Simulation summary

Q: What does r2SCAN+U give for monoclinic TiMgF₅ (C2/c, monoclinic)?
A: The c-axis electron effective mass is 20 m_0.

Q: What does r²SCAN give for cubic ZrInBa₂O₆ (Fm3̄m, cubic)?
A: The unscreened plasma frequency is 2.09 eV, the root mean square (RMS) electron velocity on the Fermi surface is 2.12 ×10⁵ m/s, the ρ0λ product is 25.1 ×10⁻¹⁶ Ω m² and the degree of transport spin polarisation is -100 %.

Q: What does r²SCAN give for DyCuGe (P63mc)?
A: The unscreened plasma frequency is 2.18 eV, the root mean square (RMS) electron velocity on the Fermi surface is 4.75 ×10⁵ m/s, the ρ0λ product is 53.9 ×10⁻¹⁶ Ω m², the smallest intraband plasma frequency is 1.38 eV, the largest principal plasma frequency is 2.49 eV and the resistivity scaling figure of merit ρλ for the best axis is 42.8 ×10⁻¹⁶ Ω m².

Q: What does r²SCAN give for In5Ga2Sn5 (C2/m)?
A: The real permittivity ε′ at 633 nm is -41 and the imaginary permittivity ε″ at 633 nm is 22.

Q: What does r²SCAN give for tetragonal AlMg₈ (I4/mmm, tetragonal)?
A: The reflectivity at 450 nm is 91 %, the reflectivity at 550 nm is 91 %, the reflectivity at 633 nm is 90 % and the reflectivity at 650 nm is 90 %.

Q: What does r²SCAN give for orthorhombic Ga₂ZnNiLa (Imm2, orthorhombic)?
A: The unscreened plasma frequency is 4.73 eV, the root mean square (RMS) electron velocity on the Fermi surface is 5.34 ×10⁵ m/s, the ρ0λ product is 12.4 ×10⁻¹⁶ Ω m², the smallest intraband plasma frequency is 4.24 eV, the largest principal plasma frequency is 5.02 eV and the resistivity scaling figure of merit ρλ for the best axis is 10.9 ×10⁻¹⁶ Ω m².

Q: What does r2SCAN+rVV10 give for tetragonal La₈SiAs₅ (I4̄, tetragonal)?
A: The shear modulus G is 32.8 GPa, the E-modulus is 84.4 GPa, the Poisson ratio is 0.29, the crystal density is 6.46 g/cm3, the hydrostatic bulk modulus is 65.9 GPa and the universal anisotropy factor AU is 0.19.

Q: What does r²SCAN give for monoclinic PbNa₃F₇ (Cm, monoclinic)?
A: The me* along b is 0.88 m_0, the out-of-plane (⊥ ab) electron effective mass m* is 0.93 m_0 and the effective mass of electrons along the crystallographic a axis is 0.98 m_0.

Task: estimate the r²SCAN result for monoclinic InSr₂Ge (P2₁/m, monoclinic).
Answer: CIELAB lightness L* 73, colour parameter a* 1, b* -1 and chroma (C*ab) 2

Q: What does r²SCAN give for hexagonal Zn₁₅Rh (P6̄m2, hexagonal)?
A: The elastic stiffness C11 is 163 GPa, the elastic stiffness C12 is 71.4 GPa, the elastic stiffness C13 is 78.6 GPa, the elastic stiffness C33 is 188 GPa and the elastic stiffness C44 is 54.5 GPa.

Task: estimate the r²SCAN result for rhombohedral CaC₂O₂N₂ (R3c, rhombohedral).
Answer: ∂Eg/∂p -66.8 meV/GPa, computed band-gap deformation potential dE_g/d ln V 4.28 eV, computed change in the smallest direct energy gap per unit volumetric strain 4.00 eV and hydrostatic bulk modulus 64.0 GPa

Q: What does r²SCAN give for rhombohedral AlAg₆F₁₂ (R3̄, rhombohedral)?
A: The unscreened plasma frequency is 0.44 eV, the root mean square (RMS) electron velocity on the Fermi surface is 0.75 ×10⁵ m/s, the ρ0λ product is 234 ×10⁻¹⁶ Ω m², the smallest intraband plasma frequency is 0.24 eV, the largest principal plasma frequency is 0.51 eV and the resistivity scaling figure of merit ρλ for the best axis is 180 ×10⁻¹⁶ Ω m².

Q: What does r2SCAN+rVV10 shifted to the HSE06 gap give for triclinic C₆H₇N₅O₄S (P1̄, triclinic)?
A: The energy at which direct absorption first reaches 1 per micrometre is 4.52 eV, the computed blueshift of the absorption onset from the bandgap is 0.08 eV, the energy at which direct absorption first reaches 10 per micrometre is 4.97 eV, the α at 589 nm (direct transitions only) is 0.00 per μm and the ideal solar cell efficiency for a 0.5 μm thick absorber with direct absorption only is 0.0 %.

Task: estimate the HSE06 result for monoclinic K₂Sb₂SO₄F₆ (P2₁/c, monoclinic).
Answer: computed band gap Eg 5.8 eV

Task: estimate the r²SCAN result for cubic Ga₂Nb₃N (P4₁32, cubic).
Answer: Fermi-level DOS projected onto Nb 4d orbitals (per eV per Nb atom) 0.55, Fermi-level DOS projected onto Ga 4s orbitals (per eV per Ga atom) 0.021, Fermi-level DOS projected onto Ga 4p orbitals (per eV per Ga atom) 0.087 and Fermi-level DOS projected onto N 2p orbitals (per eV per N atom) 0.063

Q: What does r²SCAN give for hexagonal SnRh (P6₃/mmc, hexagonal)?
A: The atomic volume is 19 Å³/atom.
Measurements on SnRh (P213) find a volume of 16.92 Å³/atom (diffraction).

Q: What does r²SCAN give for cubic ScHO (F4̄3m, cubic)?
A: The NN Sc–H separation is 2.12 Å and the NN Sc–O separation is 2.12 Å.

Q: What does r²SCAN give for orthorhombic IrTi₃N (Cmcm, orthorhombic)?
A: The wavelength of the dip in reflectivity is 440 nm and the reflectance at the dip is 46 %.

Task: estimate the r²SCAN result for rhombohedral Cu₄Y₃Ca (R3̄m, rhombohedral).
Answer: ε2^inter(3 eV) 6.7 and ε2^inter(5 eV) 7.6

Q: What does r2SCAN+rVV10 give for orthorhombic Na₂CsI₃ (Immm, orthorhombic)?
A: The principal EFG component Vzz at the Cs site is -0.75 ×10²¹ V/m², the EFG asymmetry parameter η at the Cs site is 0.78, the size of the Cs NMR quadrupolar coupling CQ is 0.063 MHz, the highest-frequency Cs NQR line is 0.013 MHz, the principal EFG component Vzz at the Na site is 0.35 ×10²¹ V/m² and the EFG asymmetry parameter η at the Na site is 0.65.

Q: What does r²SCAN give for orthorhombic Sn₆Au₂Ir (Immm, orthorhombic)?
A: The unscreened plasma frequency is 5.43 eV, the root mean square (RMS) electron velocity on the Fermi surface is 7.99 ×10⁵ m/s, the ρ0λ product is 14.1 ×10⁻¹⁶ Ω m², the smallest intraband plasma frequency is 5.20 eV, the largest principal plasma frequency is 5.54 eV and the resistivity scaling figure of merit ρλ for the best axis is 13.4 ×10⁻¹⁶ Ω m².

Q: What does r²SCAN give for tetragonal SrTeO₄ (I4₁/a, tetragonal)?
A: The heat of formation is -1.9 eV per atom.

Task: estimate the r2SCAN+U result for Cs2AgCeBr6 (Fm-3m).
Answer: NN Ag–Br separation 2.84 Å, NN Ce–Br separation 2.89 Å and NN Cs–Br separation 4.05 Å

Task: estimate the r2SCAN+SOC result for triclinic C₃H₁₀N₁₀O₂ (P1̄, triclinic).
Answer: magnitude of the valence-band spin splitting 0.00 meV, spin-splitting parameter α of the valence band 0.00 eV Å, spin-splitting energy ΔE (CB) 0.00 meV and spin-splitting strength α in the conduction band 0.00 eV Å

Task: estimate the r2SCAN+U result for monoclinic GaIn₂CeBr₆ (P2₁/c, monoclinic).
Answer: average Ce Bader charge 1.98 e, average In Bader charge 0.76 e, average Ga Bader charge 0.70 e and average Br Bader charge -0.70 e

Task: estimate the r²SCAN result for rhombohedral Cr₃VTa₂ (R3̄m, rhombohedral).
Answer: mean Ta Bader volume 15.9 Å3, mean V Bader volume 11.4 Å3 and mean Cr Bader volume 13.5 Å3

Task: estimate the r²SCAN result for tetragonal AcCsF₄ (P4/mmm, tetragonal).
Answer: average Cs Bader charge 0.92 e, average Ac Bader charge 2.48 e and average F Bader charge -0.85 e

Task: estimate the r²SCAN result for cubic Mn₈La₂₁C₁₂Sb₇ (Fm3̄m, cubic).
Answer: atomic volume 24 Å³/atom
Experiment gives Mn8La21C12Sb7 (Fm-3m) a volume of 23.32 Å³/atom (295 K, diffraction).

Task: estimate the r²SCAN result for tetragonal Ca₂GeN₂ (P4₂/mbc, tetragonal).
Answer: wavelength of the dip in reflectivity 650 nm and reflectance at the dip 19 %

Q: What does r2SCAN+U shifted to the HSE06 gap give for orthorhombic MnCO₃ (Pnma, orthorhombic)?
A: The refractive index along the a axis at 589 nm is 1.67, the nb(589 nm) is 1.83 and the c-axis refractive index at 589 nm is 1.78.
In the lab, MnCO3 (rhodochrosite, R-3c) shows a refractive index of 1.816 (at 589 nm, in the basal plane) and a refractive index of 1.596 (single crystal, at 589 nm, along c).

Task: estimate the r²SCAN result for Na2USiO6 (I41/acd).
Answer: mean Na Bader volume 9.3 Å3, mean U Bader volume 14.4 Å3, mean Si Bader volume 2.9 Å3 and mean O Bader volume 17.2 Å3

Task: estimate the r²SCAN result for monoclinic ThB₄O₈ (C2/c, monoclinic).
Answer: c-axis electron effective mass 4.3 m_0 and me* along b 5.4 m_0